First-principles data

PBE+D3(BJ) run on hafnium tetrachloride [P1̄, no. 2], S_Cl center (2-fold site), 1-in-24 replacement finished: calculated largest energy gap near the Fermi level = 2.679 eV, calculated energy of the lowest unoccupied state relative to the highest occupied state = 0.862 eV
vdW-DF run on B2 FeCo(110) surface, film 5.9 angstroms in thickness finished: surface energy γ = 2.4 J m-2
PBE run on PbSiC₂(112̄0) surface [P6₃mc, no. 186], film 5.1 angstroms in thickness finished: electron affinity (EA) = 4.2 eV
r2SCAN run on LiNH2O3 [P21/c], sheet, 2 layers (remark: doubtful) finished: hole conductivity effective mass (directional harmonic mean) = 3.731 m₀
PBEsol run on HfSiC₂, thin (112̄0)-oriented layer, thickness ≈ 10 Å, indices referred to the ordered cell, V substituted for the outermost Hf finished: highest spin moment of any atom = 0.528 Bohr magnetons
PBE run on lithium cuprate(010) surface [Immm, no. 71], film 7.4 angstroms in thickness finished: valence band maximum below the vacuum level = 4.0 eV
SCAN run on GaInSeTe [R3m, no. 160], two-dimensional crystal, layer number N = 1 (remark: doubtful) finished: electron affinity (EA) = 4.6 eV
PET-MAD-S 1.6 (machine-learned potential) run on ordered Mg₀.₂Zn₀.₈S(112̄0) surface [R3m, no. 160], film 7.6 angstroms in thickness finished: surface energy γ = 0.6 J m-2
PET-OMat-S (machine-learned potential) run on Ag2GaAlO4 [P-3m1], Si substituting for Al, 1 in 4 finished: substitution energy E_sub = 1.7 eV
PBE run on beta-potassium bismuth sulfide(112̄0) surface, film 4.2 angstroms in thickness finished: calculated smallest direct gap = 2.423 eV [measured: bulk KBiS2 (alloy, Fm-3m): band gap 1.23 eV (diffuse reflectance)]
rev-vdW-DF2 run on WMoSe3Te [P3m1], neutral W-on-Te antisite, 24-atom cell finished: average outward relaxation of the first-neighbor shell around the defect = -0.190 Å, maximum displacement of a host atom from its unrelaxed position = 0.207 Å
BLYP run on Ti2SiGe [Pmn21], (100) surface, 5.5 Å film finished: surface energy γ = 1.2 J m-2
rigid-ion Morse (force field) run on MgO [Fm-3m], (001) surface, 6.2 Å film finished: surface energy γ = 1.1 J m-2 [measured: surface energy 1.2 J/m² (rock-salt, (001) face)]
PBE run on WMo2 [Fmmm], (001) surface, 19.9 Å film (remark: doubtful: it includes the strain energy of another functional's geometry) finished: surface energy γ = 2.8 J m-2
PBEsol run on ReWO₆ [P4/mmm, no. 123], Nb_Re center, 1-in-4 replacement finished: electronic DOS in a window of about ±0.4 eV centered on the Fermi energy = 0.121 states/eV per atom
PBEsol run on Co₄Fe(001) surface [C2/m, no. 12], film 10.5 angstroms in thickness finished: surface energy γ = 2.9 J m-2